Calculated properties

Compound & Space group & System & Method & Volume [Å³ per atom] & observed \\
\hline
trigonal Co-Pd-Ni compound CoPdNi4 & P3m1 & +2.4% [11-20] uniaxial strain & EAM (force field) & 11.9 & - \\
tetragonal CaMgW2O8 (calcium magnesium tungsten oxide) & I-4 & - & DFT (r2SCAN) & 12.0 & - \\
trigonal PtCsO6I & P312 & - & WC & 17.8 & - \\
monoclinic Sr-Ir-Zn-Cd compound Sr2Ir2Zn3Cd & Pm & - & MACE-MPA-0 (machine-learned potential) & 23.9 & - \\
cubic Mg-Hf-Ir-Al compound MgHfIrAl & F-43m & - & DFT (r2SCAN) & 16.3 & - \\
φ-In2Ag & I4/mcm & under 0.5 GPa pressure & vdW-DF-cx & 21.8 & In2Ag (I4/mcm) at ambient pressure: volume = 22.17 Å³/atom (diffraction) \\
Ta5Cu & P2/m & - & EAM (force field) & 17.1 & - \\
IrB & Cmcm & - & DFT-LDA & 10.2 & - \\
cubic AlNaRbCsH6 & F-43m & - & PET-MAD-S 1.6 (machine-learned potential) & 15.1 & - \\
orthorhombic CuSi2P3 & Imm2 & -2% equibiaxial strain in (100) & mBEEF & 17.2 & - \\
CsBr & P63/mmc & started as wurtzite & DFT (PBEsol) & 57.7 & - \\
tetragonal Ca-Zr-Ag compound CaZr2Ag2 & I4/mmm & - & DFT (PBEsol) & 23.2 & - \\